DFT results

compound  space group  system  method  result  lab value
stannite Cu2ZnGeSe4  I-42m  +3% uniaxial strain along [110], other dimensions held  HISS+SOC  theoretical E$_{g}$ (direct) 1.178 eV; strain energy 7.047 meV per atom; axial stress under uniaxial loading (tensile positive) 3.374 GPa  unstrained Cu2ZnGeSe4 (I-4): band gap = 1.38 eV (powder, diffuse reflectance)
Mn$_{2}$Fe$_{2}$Co$_{3}$  Cm, No. 8  -  MACE-MPA-0 (machine-learned potential)  Hill shear modulus 57.91 GPa; E$_{VRH}$ 149.9 GPa; ν$_{VRH}$ 0.294; polycrystalline longitudinal elastic wave velocity v$_{l}$ 4.897 km s⁻¹; aggregate shear-wave velocity V$_{S}$ 2.645 km s⁻¹; Debye temperature Θ$_{D}$ from the average sound velocity 390.4 K  -
Pb2Zn2S3Se  R3m  -  DFT (r2SCAN)  theoretical band gap E$_{g}$ 0.26 eV  -
Hf$_{2}$Pd$_{3}$Au$_{4}$  C2/m, No. 12  -  DFT (r2SCAN)  enthalpy of formation -0.63 eV per atom  -